DFT results

C3H2F3N (space group P212121) / r2SCAN + spin-orbit coupling / r2SCAN gap with the coupling 6.79 eV
Rb2HgCdBr6 (space group C2/m) / r2SCAN + spin-orbit coupling / r2SCAN gap with the coupling 1.24 eV
CeNCl (space group P4/nmm) / r2SCAN + spin-orbit coupling / r2SCAN gap with the coupling 1.42 eV
Sc2I2Cl (space group C2/m) / r2SCAN + spin-orbit coupling / r2SCAN gap with the coupling 0.63 eV
monoclinic AgSCN / r2SCAN + spin-orbit coupling / r2SCAN gap with the coupling 2.68 eV; vs experimental value: AgSCN (C2/c): band gap 3.4 eV (powder, nanostructure, diffuse reflectance)
Cs4Zn3F10 (space group Cmce) / r2SCAN + spin-orbit coupling / r2SCAN gap with the coupling 5.60 eV
C19H15N3O (space group P-1) / r2SCAN + spin-orbit coupling / r2SCAN gap with the coupling 3.11 eV
Sr2TiSnO6 (space group C2/m) / r2SCAN + spin-orbit coupling / r2SCAN gap with the coupling 3.56 eV
Sr3(PO4)2 (space group P21/c) / r2SCAN + spin-orbit coupling / r2SCAN gap with the coupling 5.00 eV
Zr2CoIrAs2 (space group Pm) / r2SCAN + spin-orbit coupling / r2SCAN gap with the coupling 1.11 eV
BaMg2Ga2N4 (space group Cm) / r2SCAN + spin-orbit coupling / r2SCAN gap with the coupling 2.47 eV
SbBrO2F6 (space group P2/c) / r2SCAN + spin-orbit coupling / r2SCAN gap with the coupling 2.51 eV